Simulation summary

1. CdGaNO (Pca2_1): HSE06 theoretical widest band gap in the vicinity of the Fermi level 1.672 eV, theoretical E_LUMO − E_HOMO 1.672 eV
2. BaNi2As2O8 (R-3): RS-DDH theoretical widest band gap in the vicinity of the Fermi level 5.291 eV, theoretical E_LUMO − E_HOMO 5.291 eV, maximum site-projected spin moment 1.751 Bohr magnetons; vs experiment: ordered moment = 2 μB (for Ni, 4.2 K, neutron diffraction)
3. rhombohedral β-CuCNS: DD-r2SCANH theoretical widest band gap in the vicinity of the Fermi level 3.930 eV, theoretical E_LUMO − E_HOMO 3.930 eV; vs experiment: optical gap = 3.6 eV (β, p-type, absorption edge at 345 nm, diffuse reflectance)
4. SnGeBi4Te8, Zr substituting for Bi (site 2 of 2) in a sheet, 1 in 8: r2SCAN theoretical widest band gap in the vicinity of the Fermi level 0.985 eV, theoretical E_LUMO − E_HOMO 0.000 eV